First-principles data

Crystal; Symmetry; System; Theory; Remark; Result; expt.
W4S5Se3; Pm; Pm order with 45% unlike pairs; LDA; -; calculated band gap E_g 0.77 eV; -
La2NiZnSe6; #148; -; GGA-PBE; -; DOS at E_F 0.555 states/eV per atom; -
Zn6Bi3BrCl2; #157; -; HSE03; -; calculated band gap E_g 0.00 eV; -
B2 ScRu; Pm-3m; -; GGA-PBE; -; "N(E) within ~0.2 eV of E_F 0.937 states/eV per atom; avg. Fermi velocity v_F 5.145 10⁵ m/s"; -
Ge2Bi3SbTe8; -; sheet, -1.5% biaxial strain in its plane; GGA-PBE; -; E_vac − E_VBM 4.94 eV; -
Ti2Nb3VN6; #8; -3% biaxial strain in the (001) plane; PET-OMat-S (machine-learned potential); -; volume per atom 9.9 Å3/atom; -
ordered Sn0.5Ge0.25Si0.25Te2; #47; -; GGA-PBE; -; volume per atom 33.5 Å3/atom; -
ordered SrHf0.5Ti0.5O3; #25; -1.5% biaxial strain in the (010) plane; GGA-PBEsol; doubtful; hole effective mass m_h* harmonically averaged over directions 1.390 m₀; -
TaPtSi2; #31; -; r²SCAN; -; N(E) within ~0.2 eV of E_F 0.514 states/eV per atom; -
Sc2GaAlSe6; R3; -; MACE-MPA-0 (machine-learned potential); -; "elastic modulus C44 22.96 GPa; isotropic Poisson ratio (VRH) 0.263; longitudinal sound speed in the polycrystalline material 4.223 km/s; speed of sound (shear waves, polycrystal) 2.395 km/s; elastic Debye temperature θ_D 276.3 K"; -
4H-CdI2; -; -; PBE+D3(BJ); -; volume per atom 35.4 Å3/atom; CdI2 (P3m1): volume = 35.45 Å³/atom (diffraction)
CoAg2Al; #156; at 10 GPa; GGA-PBEsol; doubtful; magnetic moment per atom 0.21 Bohr magnetons per atom; -
PtIr3Ge4; #6; -; PW91; -; calculated band gap E_g 0.00 eV; -
Ga2AlBP4; P3m1; -; r²SCAN; -; calculated band gap E_g 0.91 eV; -
rocksalt AgF; -; -; PET-MAD-S 1.6 (machine-learned potential); -; volume per atom 14.9 Å3/atom; volume = 14.89 Å³/atom (diffraction)
CuInO2; Pna21; -; LDA; doubtful: it includes the strain energy of another functional's geometry; formation enthalpy -1.08 eV/atom; -